Calculated properties

crystal; space group; case; observed; functional; remark; result
Nb2GaC MAX phase; P63/mmc; -; -; DFT-PBE; -; N(E) within ~0.2 eV of E_F 0.446 states/eV per atom
AgGeLi; P6₃/mmc, hexagonal; -; -; PBE+D3(BJ); -; N(E) within ~0.2 eV of E_F 0.294 states/eV per atom
Ni₃Sn₂Te₂; R-3m, rhombohedral; -; -; DFT-PBEsol; -; "N(E) within ~0.2 eV of E_F 0.682 states/eV per atom; VRH shear modulus G 35.55 GPa; Hill Young's modulus E_H 92.88 GPa; stiffness matrix element C11 121.3 GPa; stiffness matrix element C12 60.71 GPa; stiffness matrix element C13 59.91 GPa"
AuGeSc; P6₃mc, hexagonal; -1% biaxial strain in the (0001) plane; -; DFT (LDA); doubtful; N(E) within ~0.2 eV of E_F 0.183 states/eV per atom
rhombohedral Sb; R-3m; at 2 GPa; -; DFT-r2SCAN; doubtful; N(E) within ~0.2 eV of E_F 0.115 states/eV per atom
C₂SiTa; P-4m2, tetragonal; -; -; DFT-r2SCAN; -; "N(E) within ~0.2 eV of E_F 0.505 states/eV per atom; Fermi velocity averaged over the Fermi surface 4.081 10⁵ m/s; Drude ħω_p (rms average over x, y and z) 4.645 eV; ħω_p,ab 5.030 eV; intraband plasma frequency ω_p (E ∥ c) 3.758 eV; product of resistivity and electron mean free path, averaged over directions 10.82 10⁻¹⁶ Ω m²"
cubic Laves phase V₂Zr; -; -; -; DFT-PBEsol; -; "N(E) within ~0.2 eV of E_F 1.868 states/eV per atom; Drude ħω_p (rms average over x, y and z) 4.197 eV; product of resistivity and electron mean free path, averaged over directions 7.608 10⁻¹⁶ Ω m²"
BLuRh₃; Pm-3m, cubic; -; -; DFT-r2SCAN; -; "N(E) within ~0.2 eV of E_F 0.642 states/eV per atom; Drude ħω_p (rms average over x, y and z) 3.707 eV; product of resistivity and electron mean free path, averaged over directions 12.49 10⁻¹⁶ Ω m²"
AlB2-type zirconium diboride; -; -2.4% biaxial strain in the (11-20) plane; -; DFT-PBE; -; "N(E) within ~0.2 eV of E_F 0.101 states/eV per atom; strain energy 23.97 meV atom⁻¹; avg. in-plane stress (+ = tension) -15.84 GPa"
A15 GaMo₃; Pm-3n, cubic; -; -; DFT-PBE; -; N(E) within ~0.2 eV of E_F 0.474 states/eV per atom
aluminum (Al); Fm-3m, cubic; -; plasma energy 14.98 eV, product of resistivity and mean free path 7.6 10⁻¹⁶ Ω m² (single crystal, by Fuchs' model, residual resistivity against thickness); AM05; -; "N(E) within ~0.2 eV of E_F 0.389 states/eV per atom; Fermi velocity averaged over the Fermi surface 14.88 10⁵ m/s; Drude ħω_p (rms average over x, y and z) 12.39 eV; product of resistivity and electron mean free path, averaged over directions 5.077 10⁻¹⁶ Ω m²"
Mo₂NbW; Fm-3m, cubic; on the lattice of TaNbMo2; -; DFT-PBE; doubtful; N(E) within ~0.2 eV of E_F 0.466 states/eV per atom